First-principles data

Pd<sub>48</sub>GaP<sub>15</sub> (#8) by r2SCAN meta-GGA => shear modulus G 32 GPa, modulus of elasticity in tension 90 GPa
Ag2CdSnTe4 (I-42m) by QSGW => computed band-gap energy 0.9 eV
CoCu (#166), (0001) facet, slab: large by RPBE => ΔE_C (RPBE) 1.95 eV, ΔE_O (RPBE) -0.12 eV, DFT-RPBE ΔΔE_ads(C − O) 2.069 eV
Sr<sub>3</sub>MoO<sub>6</sub> (#148), (11-20) facet by r2SCAN+rVV10 => ionisation energy 5.2 eV
MgHgZn<sub>2</sub>Se<sub>4</sub> (#121) by HSE06 with spin-orbit coupling where it matters, averaged at 300 K, over all directions => avg. m<sub>h</sub>* at the HSE06 level 0.74 m_e
Fe<sub>3</sub>Ni<sub>2</sub>N (#213) by r2SCAN meta-GGA => largest site-resolved magnetic moment 2.60 μB, saturation magnetization 1.80 T, modulus of the electron spin polarization P(E<sub>F</sub>) 86 %, magnetic energy difference ΔE = E<sub>other</sub> − E<sub>FM</sub> (lowest-energy other order) 106 meV per magnetic atom
Ba<sub>3</sub>Sr<sub>2</sub>Ta<sub>4</sub>O<sub>15</sub> (#164) by r2SCAN meta-GGA => ρ<sub>calc</sub> 7.72 g/cm^3, cohesion energy 6.80 eV/atom
AgAl<sub>3</sub>As<sub>2</sub>Te<sub>2</sub> (#115), (001) facet by r2SCAN meta-GGA (remark: may be polar) => specific surface energy 0.8 J/m2
Bi<sub>2</sub>MoO<sub>6</sub> (#29) by r2SCAN meta-GGA => ΔH<sub>f</sub> -1.7 eV/atom
He2Ba2CuScO4 (P4/mmm) by r2SCAN meta-GGA => ΔH<sub>f</sub> -2.0 eV/atom
LiCaN (#131) by HSE06 hybrid DFT => computed direct gap E<sub>g</sub>^dir 2.48 eV, ρ<sub>calc</sub> 2.22 g/cm^3, energy relative to competing phases 11 meV atom⁻¹
Zr8N7 (C2/m) by r2SCAN+rVV10 => magnetic moment 0.0 μB per atom
Ag<sub>2</sub>CdSnS<sub>4</sub> (#6), Mg<sub>i</sub> defect by the study of a defect (r2SCAN+rVV10, against HSE06's band edges) => E<sub>form</sub> (mid-gap Fermi level, growth conditions favoring the defect) 1.09 eV, formation energy of the interstitial with the Fermi level at midgap, referenced to the pure element -2.11 eV
In3Al8AsP12 (P1) by a fit to the RPA's screening (on r2SCAN's bands) => inverse screening length μ 1.19 Å⁻¹
Y4ThN5 (C2/m) by r2SCAN meta-GGA => shear modulus G 114 GPa, modulus of elasticity in tension 279 GPa
Mn<sub>5</sub>B<sub>6</sub> (#65) by r2SCAN meta-GGA => B<sub>0</sub> 242 GPa
GeSeS (#14), (100) facet by r2SCAN meta-GGA => specific surface energy 0.0 J/m2
Ba<sub>2</sub>PbO<sub>3</sub> (#14) by r2SCAN meta-GGA => ΔH<sub>f</sub> -2.3 eV/atom
Y<sub>3</sub>In<sub>5</sub> (#63) by r2SCAN meta-GGA => ρ<sub>calc</sub> 6.77 g/cm^3, energy relative to competing phases -28 meV atom⁻¹, cohesion energy 3.66 eV/atom, Fermi-level density of states 0.48 per eV per atom
TiVO<sub>3</sub> (#148) by r2SCAN+U => ΔH<sub>f</sub> -2.9 eV/atom
rock-salt CdTe (Fm-3m), (331) surface by r2SCAN+rVV10 => specific surface energy 0.4 J/m2
CdGaSbTe (#24) by r2SCAN meta-GGA => magnetic moment 0.0 μB per atom
La<sub>4</sub>O<sub>4</sub>Se<sub>3</sub> (#38) by r2SCAN, averaged at 300 K, over all directions => direction-averaged hole mass 0.39 m_e
Tl2Ti4(AsO4)(PO4)5 (C2) by HSE06 hybrid DFT => computed direct gap E<sub>g</sub>^dir 4.11 eV, computed E<sub>gap</sub> with SO coupling 4.10 eV, ρ<sub>calc</sub> 4.19 g/cm^3, energy relative to competing phases 0 meV atom⁻¹
MgPdAl (#194) by r2SCAN meta-GGA => shear modulus G 42 GPa, modulus of elasticity in tension 111 GPa
ThTaN<sub>3</sub> (#62), (100) facet by r2SCAN meta-GGA => ionisation energy 4.9 eV
sodium ditellurite (Na<sub>2</sub>Te<sub>2</sub>O<sub>5</sub>) (#15) by r2SCAN meta-GGA => ρ<sub>calc</sub> 4.63 g/cm^3, energy relative to competing phases -2 meV atom⁻¹, cohesion energy 3.77 eV/atom [experiment: Na2Te2O5 (amorphous): density = 4.2 g/cm³]
Ca<sub>3</sub>Bi<sub>2</sub>Te<sub>6</sub> (#166) by HSE06 hybrid DFT => computed direct gap E<sub>g</sub>^dir 1.35 eV
defect chalcopyrite cadmium aluminum sulfide (#82) by HSE06 hybrid DFT => computed band-gap energy 3.9 eV [experiment: optical gap = 3.94 eV (assuming a direct transition, at 85 K, from optical transmittance and reflectance, on a single crystal)]
W<sub>2</sub>Mo (#69) by r2SCAN meta-GGA => cell volume per atom 16 Å^3/atom
HfZr3O8 (I-42m) by QSGW => computed band-gap energy 7.4 eV
Ca<sub>4</sub>Pd<sub>4</sub>Si<sub>3</sub> (#15) by r2SCAN meta-GGA => ΔH<sub>f</sub> -0.8 eV/atom